Simulation summary

According to HSE06 hybrid DFT, Ga3AlP3N (Pmm2) has a theoretical minimum direct energy gap of 0.773 eV.

According to DFT (PBEsol), ordered LiIn0.5Ga0.5Te2 (I-4) has an elastic modulus C13 of 24.14 GPa, an elastic modulus C33 of 40.04 GPa, an elastic modulus C44 of 16.37 GPa, a Poisson's ratio (Voigt–Reuss–Hill average) of 0.319, an isotropic aggregate V_P of 2.993 km/s and a transverse acoustic velocity v_T in polycrystalline form of 1.543 km/s.

Experiment gives unstrained CoPt (P4/mmm) a = 2.691, c = 3.684 Å (diffraction). Experiment gives unstrained CoPt (phase not stated) a density of 15.74 g/cm³ (annealed, partially ordered). According to r2SCAN meta-GGA, L10 CoPt (uniaxial strain ∥ [110]: -2.4%) has an a-axis length of 2.684 angstrom, a c-axis lattice parameter of 3.733 angstrom, a calculated density of 15.71 g/cc, a mean NN distance of 2.625 angstrom, a smallest first-neighbour distance of cobalt of 2.625 angstrom and a longest Co bond length in the first coordination shell of 2.699 angstrom.

According to GFN1-xTB (tight binding), ordered Ge0.625Si0.375 (Cm) (biaxially strained by -1% in the (010) plane) has a theoretical minimum direct energy gap of 0.632 eV.

According to r2SCAN meta-GGA, Ca2Si (Fm-3m) (uniaxial strain ∥ [001]: +1.5%) has an E_strain of 1.755 meV/atom and a uniaxial stress (tension positive) of 1.257 GPa.

At the PET-OMat-S (machine-learned potential) level, Sc3Cu3SiGe2 (P-62m) shows a modulus of rigidity (Hill average) of 69.71 GPa, a VRH Young's modulus of 172.1 GPa, an elastic modulus C11 of 181.4 GPa, an elastic modulus C12 of 59.59 GPa, an elastic modulus C13 of 74.66 GPa and an elastic modulus C33 of 191.5 GPa.

At the sX-LDA level, KBaOH (P4/nmm) shows a theoretical minimum direct energy gap of 1.540 eV.

At the PET-MAD-S 1.6 (machine-learned potential) level, BeZn5Se6 (P3m1) (remark: without LO-TO splitting) shows an ω_max(Γ) of 522 1/cm.